First-principles data

compound; space group; experiment; method; remark; result
low-temperature GeS₂; Fdd2; volume = 24.82 Å³/atom (diffraction); BLYP; it relaxed far from the starting structure; volume 32.5 Å^3/atom
calcite-type FeCO₃; -; volume = 9.75 Å³/atom (diffraction); MS2; -; volume 8.3 Å^3/atom
PbHfO3; Pbam; a = 5.84, b = 11.7, c = 8.19 Å (single crystal, 295 K, single-crystal X-ray diffraction, on the paper's own axes); PBEsol; -; "lattice parameter a 5.840 Å; lattice parameter b 11.696 Å; length of lattice vector c 8.153 Å"
alpha-quartz-type GaAsO₄; -; formation enthalpy = -240.6 kcal/mol (298 K); PBE0; -; formation energy -1.58 eV per atom